Simulation summary

LiBO2 (P21/c), at 4 GPa / DFT (PBEsol) / lattice constant a 5.955 Å / lattice constant b 4.339 Å / lattice constant c 5.973 Å / density 2.474 g/cm³ / mean distance to the nearest neighbour 1.487 Å / shortest distance from B to its first shell of neighbours 1.329 Å [experimental value: LiBO2 (P21/c) at ambient pressure: density = 2.18 g/cm³; LiBO2 (monoclinic, infinite BO2 chains, P21/c): a = 5.853, b = 4.346 Å (single crystal, P2_1/c setting, single-crystal XRD, on the paper's own axes)]
alpha-Ge3N4 / MACE-MPA-0 (machine-learned potential) / volume 13 Å³ per atom
AsNbS4 (I-4) / MACE-MPA-0 (machine-learned potential) / lowest optical phonon at the zone centre (negative if imaginary) -44.42 cm⁻¹
orthorhombic BiP3Se2Te4 (Imm2) / MACE-MPA-0 (machine-learned potential) (remark: without LO-TO splitting) / top optical phonon 220 cm⁻¹
trigonal NbTaCN (P3m1), -1.2% isotropic strain within the (10-10) plane / PET-MAD-S 1.6 (machine-learned potential) (remark: without LO-TO splitting) / top optical phonon 712 cm⁻¹
rhombohedral BiNaF4 (R-3m) / DFT (PBE) / lattice constant a 4.119 Å / lattice constant c 19.22 Å / density 5.433 g/cm³ / mean distance to the nearest neighbour 2.367 Å
Y6AlGaN8 (C2/m) / PET-OMAD-S (machine-learned potential) / shear modulus (Hill average) 80.38 GPa / Young's modulus (Hill average) 208.8 GPa / Poisson's ratio (Hill average) 0.299 / longitudinal speed of sound in a polycrystal 6.850 km/s / transverse speed of sound in a polycrystal 3.667 km/s / elastic Debye temperature 520.1 K
tetragonal ZrCo2Si2 (I4/mmm), +3% isotropic strain within the (001) plane / DFT (PBEsol) / density of states at the Fermi level 0.726 states/eV per atom / energy relative to the unstrained cell 23.99 meV/atom / mean in-plane stress, positive in tension 8.823 GPa
InGa3TeSe3 (P3m1), +1.2% shear strain between [1-100] and [11-20] / PBE+D3(BJ) / lowest optical phonon at the zone centre (negative if imaginary) 19.37 cm⁻¹
rhombohedral In3ScO6 (R3) / DFT-LDA (remark: doubtful) / hole mass (harmonic mean over directions) 1.911 m_e
orthorhombic CrVRbO6 (Imma) / PET-OMat-S (machine-learned potential) / bulk modulus 117 GPa
LaNbO4 (P-4m2) / HSE03 / theoretical smallest direct gap 3.218 eV [experimental value: LaNbO4 (monoclinic fergusonite, C2/c): band gap = 4.35 eV (powder, UV-vis diffuse reflectance)]
B2 RuAl (Pm-3m) / SevenNet-l3i5 (machine-learned potential) / longitudinal speed of sound in a polycrystal 6.129 km/s / transverse speed of sound in a polycrystal 2.871 km/s / elastic Debye temperature 403.4 K
orthorhombic GeSiO4 (Cmmm), +3% isotropic strain within the (001) plane / PBEsol+D3(BJ) / theoretical smallest direct gap 2.529 eV
CdGe2I6 (P-3m1), +2.25% shear strain between [11-20] and [1-100] / rev-vdW-DF2 / hole mass (harmonic mean over directions) 1.067 m_e / energy relative to the unstrained cell 0.788 meV/atom / shear stress 0.304 GPa
epsilon-CoSi, +1.5% (111) biaxial strain, out-of-plane dimension fixed / DFT (PBE) / energy relative to the unstrained cell 7.290 meV/atom / mean in-plane stress, positive in tension 7.130 GPa
rutile-type ZrO2 / DFT (PBEsol) (remark: without LO-TO splitting) / top optical phonon 769 cm⁻¹ [experimental value: ZrO2 (monoclinic, P21/c): highest zone-centre phonon = 753 cm⁻¹ (powder, Raman spectroscopy)]
sulvanite-type Cu3TaS4 (P-43m), on the lattice of Cu3TaSe4 / DFT (PBEsol) / bulk modulus 29 GPa
hexagonal Pd4GeTi (P-6m2), at p = 6 GPa / DFT (PBE) / density of states within about 0.2 eV of the Fermi level 0.713 states/eV per atom
orthorhombic tridymite (SiO2) (C222_1), under uniaxial strain of +2% in the [010] direction, other dimensions fixed / HSE06@PBE / theoretical band gap 7.3 eV [experimental value: unstrained SiO2 (amorphous, fused silica): band gap = 9.0 eV (298 K)]
Al2SbAs (P-4m2) / SevenNet-l3i5 (machine-learned potential) / energy of formation -0.3 eV per atom
Heusler SnFe2Ti (Fm-3m), -0.8% isotropic strain within the (001) plane / r2SCAN meta-GGA / density 8.672 g/cm³ / mean distance to the nearest neighbour 2.587 Å / shortest distance from Ti to its first shell of neighbours 2.587 Å / longest distance from Ti to its first shell of neighbours 2.587 Å / strain normal to the (001) plane 0.538 %
brookite (TiO2) / r2SCAN meta-GGA / volume 11 Å³ per atom [experimental value: volume = 10.72 Å³/atom (diffraction)]
stannite-type SnZnCu2Se4 / HSEsol / theoretical band gap 0.5 eV [experimental value: SnZnCu2Se4 (tetragonal (kesterite or stannite), I-4): band gap = 0.95 eV (300 K, spectroscopic ellipsometry)]